Computed values

## BaS2Zn (space group Cmc21)
HSEsol results
net magnetic moment: 0.00 μB per atom

## KO4V2 (space group Immm)
r²SCAN+U results
density: 3.99 g/cm³
energy above competing phases: 69 meV/atom
states at Fermi level: 0.29 per eV per atom

## Hf2N2Ta (space group R3m)
DFT-r2SCAN results
calculated band gap: 0.00 eV

## F5Li2Mn (space group C2/c)
r²SCAN+rVV10 results
density: 3.31 g/cm³
energy above competing phases: 2 meV/atom
cohesive energy: 4.45 eV/atom

## Sb2OS2 (space group Pnma)
r²SCAN+D4 results
volume: 24.1 Å³ per atom
expt.: Sb2OS2 (P-1): volume = 22.01 Å³/atom (diffraction)

## Cs4CuAuSb2 (space group C2/m)
DFT-HSE06 results
calculated least direct gap: 1.92 eV

## BNaO2 (space group P21/c)
DFT-PBEsol results
density: 2.44 g/cm³
expt.: BNaO2 (R-3c): density = 2464 kg/m³, or 2.464 g/cm³ (298 K)

## Lu5O12Re2 (space group C2/m)
DFT-r2SCAN results
density: 10.08 g/cm³
energy above competing phases: -26 meV/atom
cohesive energy: 6.88 eV/atom

## N2RuSr (space group P4/mmm)
DFT-r2SCAN results
formation energy: -0.42 eV per atom

## ThTi2N4 (space group Pbcn)
DFT-r2SCAN results
density: 6.99 g/cm³
energy above competing phases: 31 meV/atom
cohesive energy: 6.65 eV/atom

## BC4N4Rh (space group Amm2)
DFT-r2SCAN results
formation energy: 0.20 eV per atom

## BeCLi2 (space group P63/mmc)
DFT-r2SCAN results
net magnetic moment: 0.00 μB per atom